Simulation summary

ordered In0.5Ga0.5Se (P3m1, no. 156), two-dimensional crystal, thickness 1 layer
functional: rev-vdW-DF2
directionally averaged hole effective mass (harmonic mean): 3.358 m_e

wurtzite indium arsenide (P63mc, no. 186)
functional: PET-OMat-S (machine-learned potential)
bulk modulus: 47 GPa
expt.: InAs (F-43m): bulk modulus = 58 GPa

CoSb2-type rhodium diphosphide
functional: r²SCAN
optical transition energy (median): 3.497 eV

orthorhombic ruthenium diboride, Sn_Ru, 1 out of 8
functional: r²SCAN
DOS near EF (about ±0.4 eV): 0.300 states/eV per atom